Simulation summary

Crystal & Symmetry & Case & Functional & Remark & Result & lab value \\
\hline
monoclinic zinc metagermanate & Cm, No. 8 & - & PBE & - & D(E_F) 0.024 states/eV per atom & - \\
monoclinic In3AlN4 & Pm, No. 6 & +1% [100] uniaxial strain & r2SCAN & - & calculated minimum direct band gap 0.685 eV & - \\
cubic SrF2 & Fm-3m & - & HSE06 & - & calculated VBM–CBM gap 8.82 eV & - \\
trigonal Ge3Sn2C3 & P3m1, No. 156 & +3.6% [0001] uniaxial strain & rev-vdW-DF2 & - & avg. transverse strain ε_T -0.080 % & - \\
trigonal Mn2ZnTe3 & P-3m1, No. 164 & -0.5% [0001] uniaxial strain & MACE-MPA-0 (machine-learned potential) & - & atomic volume 24.2 Å3/atom & - \\
rock salt erbium monosulfide & - & - & PBEsol & not the ground state & magnetization M 1.10 μ_B/atom & - \\
rhombohedral ZnBi2SnO6 & R3, No. 146 & - & PBEsol & - & static dielectric constant ε_0 33.5 & - \\
trigonal barium disilicide & - & (0001) in-plane biaxial strain of -4.5% & PBE & - & lowest ω_opt(Γ) (< 0 if imaginary) 135.2 cm-1 & - \\
PdWS4 & Imma & - & PBE & doubtful: it includes the strain energy of another functional's geometry & heat of formation -0.27 eV per atom & - \\
monoclinic ZrVSe4 & Pc, No. 7 & +1.6% equibiaxial strain in (001), other strain components zero & PW91 & - & electronic DOS in a window of about ±0.4 eV centered on the Fermi energy 0.365 states/eV per atom; spin polarisation of the electronic states near the Fermi level 72.46 %; maximum spin magnetic moment on a single atom 1.281 μB & - \\
tetragonal TlNaBa2I6 & P4/mmm, No. 123 & using the TlNaPb2I6 cell parameters & r2SCAN & - & calculated minimum direct band gap 1.982 eV & - \\
orthorhombic MgSnO2 & Imma, No. 74 & - & HSE06@PBE & - & calculated VBM–CBM gap 2.27 eV & - \\
Hg4Sb & R-3m & on the lattice of Hg4As & PBEsol & - & mean NN distance 3.059 Å; ⟨d⟩ from the Sb site to its 12 NNs 3.204 Å & - \\
InAl2P3 & P3m1 & - & r2SCAN & - & static dielectric constant ε_0 10.4 & - \\
orthorhombic Si3Ge2C3 & Cmm2, No. 35 & (001) in-plane biaxial strain of +1.5% & PBE & - & atomic volume 13.8 Å3/atom & - \\
cubic CrMn2Si & Fm-3m, No. 225 & - & PBEsol & - & heat of formation -0.41 eV per atom & - \\
rock salt lanthanum monotelluride & Fm-3m, No. 225 & - & PBE & without LO-TO splitting & highest-frequency Γ mode without LO–TO splitting 148 cm-1 & - \\
SrBiO2I & Cmcm & +1% biaxial strain in the (010) plane & r2SCAN+D4 & without LO-TO splitting & highest-frequency Γ mode without LO–TO splitting 531 cm-1 & - \\
tetragonal CsW2P2 & I4/mmm, No. 139 & - & MACE-MPA-0 (machine-learned potential) & - & heat of formation -0.18 eV per atom & - \\
h-BN-type magnesium oxide & - & at 8 gigapascals & SevenNet-0 (machine-learned potential) & without LO-TO splitting & highest-frequency Γ mode without LO–TO splitting 554 cm-1 & MgO (rocksalt, Fm-3m) at ambient pressure: highest zone-centre phonon = 396 cm⁻¹ (single crystal, 300 K, infrared spectroscopic ellipsometry) \\
trigonal CrMoN2 & P-3m1, No. 164 & - & PET-OMat-S (machine-learned potential) & - & heat of formation -0.51 eV per atom & - \\
rhombohedral AlB3N2As2 & R3m, No. 160 & - & PET-OMat-S (machine-learned potential) & - & elastic constant C11 144.2 GPa; elastic constant C12 261.3 GPa; elastic constant C13 57.98 GPa; elastic constant C33 408.5 GPa; elastic constant C44 104.0 GPa & - \\
HfTaO4 & R-3m & - & revPBE & - & calculated VBM–CBM gap 0.00 eV & - \\
orthorhombic Ga3As2Sb & Imm2, No. 44 & (100) in-plane biaxial strain of -2% & PBEsol & - & longest Sb–neighbour distance in the first coordination sphere 2.604 Å; (100) out-of-plane strain 1.312 % & - \\